Simulation summary

Q: What does DFT (PBEsol) give for Sr3AsSb (Pmmn) (remark: doubtful)?
A: The orientationally averaged electronic relative permittivity ε_r,∞ is 9.541 and the directionally averaged long-wavelength refractive index is 3.089.

Q: What does AK13 give for SnMg2Ge2O8 (C2/m)?
A: The orientationally averaged electronic relative permittivity ε_r,∞ is 3.100 and the directionally averaged long-wavelength refractive index is 1.761.

Task: estimate the DFT (PBEsol) result for TiSnBa2O6 (Fm-3m).
Answer: orientationally averaged electronic relative permittivity ε_r,∞ 5.313, directionally averaged long-wavelength refractive index 2.305 and birefringence (n_e − n_o) 0.000

Task: estimate the DFT (PBEsol) result for Li2Na2Cs4Te3Se (Fmm2).
Answer: orientationally averaged electronic relative permittivity ε_r,∞ 4.556 and directionally averaged long-wavelength refractive index 2.134

Task: estimate the r²SCAN+D3(BJ) result for Zn2BaO3 (Immm).
Answer: orientationally averaged electronic relative permittivity ε_r,∞ 4.361 and directionally averaged long-wavelength refractive index 2.088

Task: estimate the DFT (PBEsol) result for InMg2AsN4 (Pmn21).
Answer: orientationally averaged electronic relative permittivity ε_r,∞ 5.490 and directionally averaged long-wavelength refractive index 2.343

Task: estimate the AK13 result for NiBe3Mg3O8 (C2/m).
Answer: orientationally averaged electronic relative permittivity ε_r,∞ 3.828 and directionally averaged long-wavelength refractive index 1.956

Q: What does r²SCAN+D3(BJ) give for AuCaBaO2Cl (P2/m)?
A: The orientationally averaged electronic relative permittivity ε_r,∞ is 3.682 and the directionally averaged long-wavelength refractive index is 1.919.

Task: estimate the SOGGA result for Li2SeO4 (P4122).
Answer: orientationally averaged electronic relative permittivity ε_r,∞ 3.650, directionally averaged long-wavelength refractive index 1.911 and birefringence (n_e − n_o) 0.088

Q: What does DFT (PBEsol) give for zinc-blende ZnS (F-43m)?
A: The orientationally averaged electronic relative permittivity ε_r,∞ is 6.064, the directionally averaged long-wavelength refractive index is 2.463 and the birefringence (n_e − n_o) is 0.000.
As measured, ZnS (F-43m) has an electronic permittivity of 5.13 and a refractive index of 2.25 (zincblende, at 10600 nm). As measured, ZnS (wurtzite, P63mc) has a size of the birefringence of 0.004 (single crystal, at 1400 nm).